| Crystal | Space group | Case | Functional | Remark | Result | observed |
|---|---|---|---|---|---|---|
| coloradoite (HgTe) | - | +0.8% [001] uniaxial strain | Stillinger-Weber (force field) | - | mean atomic volume 33.8 A^3/atom | unstrained HgTe (F-43m): volume 33.85 Å³/atom (diffraction) |
| Cd4S2SeTe | R3m, no. 160 | +2% biaxial strain parallel to (0001) | PET-OMat-S (machine-learned potential) | - | strain-induced change in total energy 5.513 meV/atom; average in-plane normal stress (+ tensile, − compressive) 1.484 GPa | - |
| LiAgAu2I8 | P-1 | - | HSE06@PBE | doubtful: the step to a band edge, which was taken from another method's bands, may not hold here | calculated band gap 0.94 eV | - |
| AlLu2As3 | P-6m2, no. 187 | - | PET-OMat-S (machine-learned potential) | - | lowest optical phonon frequency at Γ (imaginary shown as negative) 37.17 cm-1 | - |